With DFT-PBEsol, we obtain for HfO8Si2Zr in Imm2 a harmonic mean of the directional hole effective masses of 1.749 m₀. With SCAN, we obtain for Ge2Ti in I4/mmm (remark: doubtful: it includes the strain energy of another functional's geometry) an E_form of -0.31 eV atom⁻¹. With DFT-PBEsol, we obtain for Fe4MnV in P-6m2 (remark: doubtful: the average over energy may be far from the value at the Fermi level itself, and can even change the other way) a density of electronic states g(E) within roughly 0.4 eV on either side of the Fermi level of 1.394 states/eV per atom. With SCAN, we obtain for C3Ge3Si4Sn2 in Cm ((010) biaxial strain, ε_∥ = +2.4%, ε_⊥ = 0) a density of electronic states g(E) within roughly 0.4 eV on either side of the Fermi level of 0.166 states/eV per atom. Calculations on Bi2Sb2Se3Te3 in Cm (-3% [010] uniaxial strain) with PBE+D3(BJ) (remark: doubtful: the gap is so narrow that the bands may be crossed or inverted) yield a theoretical minimum direct band gap of 0.106 eV. Calculations on O4TiZr in P-4m2 (at 4 GPa) with RPBE yield a theoretical minimum direct band gap of 2.476 eV. Experiment gives O4TiZr (alloy, Pbcn) at ambient pressure a band gap of 3.65 eV (diffuse reflectance at room temperature). Calculations on Al2O8SnW in Cm with DFT-PBE yield a shortest center-to-vertex distance in the O coordination polyhedron of 1.720 Å and a distance from O to its farthest first-shell neighbor of 2.148 Å. Calculations on cubic double perovskite CdO6Sr2W (at 2 GPa) with GLLB-SC yield a harmonic mean of the directional hole effective masses of 0.689 m₀.